KSi2O3N (P6322) by DFT (r2SCAN) => atomic volume 13.8 Å3/atom
X2-Y2SiO5 (C2/c) by DFT (r2SCAN) => atomic volume 13.4 Å3/atom; vs observed: volume = 13.83 Å³/atom (diffraction)
ScSbTe₃ (Pnma, orthorhombic) by DFT (r2SCAN) => atomic volume 33.8 Å3/atom
SnVO2 (C2/m) by r2SCAN+U => atomic volume 13.6 Å3/atom
TiTa2B4 (Immm) by DFT (r2SCAN) => atomic volume 10.1 Å3/atom
thulium manganese silicide TmMn₄Si₂ (P4₂/mnm, tetragonal) by DFT (r2SCAN) => atomic volume 15.6 Å3/atom
CuPN₂ (I4̄2d, tetragonal) by r2SCAN+rVV10 => atomic volume 9.5 Å3/atom
sodium gadolinium chloride NaGdCl₄ (P1̄, triclinic) by r2SCAN+rVV10 => atomic volume 24.8 Å3/atom
Ti3NbAl2 (P-3m1) by DFT (r2SCAN) => atomic volume 16.6 Å3/atom
scandium hafnium nitride Sc₂HfN₃ (P3̄m1, trigonal) by DFT (r2SCAN) => atomic volume 11.4 Å3/atom
yttrium gold sulfide YAuS₂ (P6₃/mmc, hexagonal) by hybrid DFT (HSE06) => atomic volume 26.9 Å3/atom
orthorhombic copper germanium selenide (Imm2, orthorhombic) by DFT (r2SCAN) => atomic volume 21.6 Å3/atom; vs observed: Cu2GeSe3 (Cc): volume = 21.48 Å³/atom (293 K, diffraction)
barium silver telluride BaAg₂Te₂ (Pnma, orthorhombic) by r2SCAN+rVV10 => atomic volume 29.7 Å3/atom
Ti-Mo-Ga compound Ti₃MoGa₂ (P3̄m1, trigonal) by DFT (r2SCAN) => atomic volume 15.6 Å3/atom
strontium aluminum silicide Sr₂Al₃Si (Pmm2, orthorhombic) by DFT (r2SCAN) => atomic volume 26.6 Å3/atom
Sb₈Se₃ (R3̄m, rhombohedral) by r2SCAN+rVV10 => atomic volume 29.2 Å3/atom
strontium calcium iron oxide SrCaFe₄O₇ (Cc, monoclinic) by r2SCAN+U => atomic volume 13.6 Å3/atom
scandium titanium nitride Sc₄TiN₅ (C2/m, monoclinic) by DFT (r2SCAN) => atomic volume 10.9 Å3/atom
Ag₂HgSnSeS₃ (Cm, monoclinic) by DFT (r2SCAN) => atomic volume 25.5 Å3/atom
akimotoite (magnesium metasilicate) (R3̄, rhombohedral) by DFT (r2SCAN) => atomic volume 8.8 Å3/atom; vs observed: volume = 8.75 Å³/atom (diffraction)
zirconium cobalt phosphide Zr₅Co₁₉P₁₂ (P6̄2m, hexagonal) by DFT (r2SCAN) => atomic volume 11.9 Å3/atom
LiBeSb (P63mc) by DFT (r2SCAN) => atomic volume 16.9 Å3/atom; vs observed: volume = 16.78 Å³/atom (diffraction)
tantalum chromium boride Ta₂Cr₃B₄ (C2/m, monoclinic) by DFT (r2SCAN) => atomic volume 10.2 Å3/atom
cuprite (red copper oxide) by DFT (r2SCAN) => atomic volume 12.8 Å3/atom; vs observed: volume = 12.97 Å³/atom (diffraction)